Formula & Symmetry & Case & experiment & Theory & Remark & Calculated band-gap energy [eV] \\
\hline
MoWTe4 & P-6m2 & - & - & HSEsol & - & 1.2 \\
Na2HCl & No. 166 & - & - & DFT (PBE) & - & 4.0 \\
TaMo3S6Se2 & Pm & - & - & DFT (PBEsol) & - & 0.0 \\
Y5GaN6 & No. 187 & - & - & hybrid DFT (HSE06) & - & 2.0 \\
ordered RuGe0.5Si0.5 & No. 4 & -1% (001) biaxial strain & unstrained RuGe0.5Si0.5 (alloy, P213): band gap = 0.2 eV (electrical transport) & DFT (PBE) & doubtful: the gap is so narrow that the bands may be crossed or inverted & 0.1 \\
MnTe (manganese telluride) & No. 119 & - & MnTe (P63/mmc): band gap = 1.3 eV (approximate) & DFT (LDA) & - & 0.8 \\
SnReSe4 & P-3m1 & - & - & DFT (PBE) & - & 0.0 \\
In2Ga2As3P & No. 156 & - & - & DFT (r2SCAN) & - & 0.5 \\
CoH3 & No. 167 & - & - & DFT (PBE) & - & 0.0 \\
Ba2LaNbO6 & No. 12 & -1.5% (010) biaxial strain & - & DFT (r2SCAN) & - & 3.6 \\
Mo3Si (trimolybdenum silicide) & No. 223 & in the Cr3Si lattice & - & TPSS & - & 0.0 \\
ZnSiN2 (zinc silicon nitride) & No. 156 & under an applied pressure of 3 GPa & - & HSE06@PBE & - & 2.2 \\
TaSnSe2S2 & - & 2D form & - & DFT (r2SCAN) & - & 0.0 \\
2H-silicon carbide & - & -3% [1-100] uniaxial strain, lateral dimensions fixed & unstrained SiC (2H, P63mc): band gap = 3.33 eV & HSE06@PBE & - & 2.9 \\
LiAlSn2P4 & No. 82 & under an applied pressure of 1.5 GPa & - & PBE+D3(BJ) & - & 1.3 \\
antifluorite magnesium plumbide & - & +3% axial strain in the [001] direction & - & PW91 & - & 0.0 \\
ferroelectric LiNbO3 & R3c & -1.5% uniaxial strain along [11-20] & unstrained LiNbO3 (R3c): optical gap = 3.9 eV (single crystal) & HSE06@PBE & - & 5.4 \\
elpasolite-type Cs2AgInF6 & - & +1.5% axial strain in the [001] direction & - & HSE06@PBE & - & 4.0 \\
SrCdF4 & No. 123 & - & - & GW (G₀W₀@PBE) & - & 7.0 \\
CSiO4 & No. 216 & - & - & GW (G₀W₀@PBE) & - & 8.4 \\
Mg2Hg2Se3Te & No. 8 & - & - & HSE06@PBE & - & 1.0 \\
ScGaO3 & No. 161 & (0001) in-plane biaxial strain of +2%, no out-of-plane cell relaxation & - & PW91 & - & 3.1 \\
InAlO3 & C2/m & +4.5% uniaxial strain along [001] & - & HSE06@PBE & - & 4.0 \\
Janus SnSSe & P3m1 & +1% biaxial strain in the (0001) plane, other dimensions held & SnSSe (alloy, P-3m1): band gap = 1.59 eV (nanostructure, diffuse reflectance) & PBE0 & - & 2.1 \\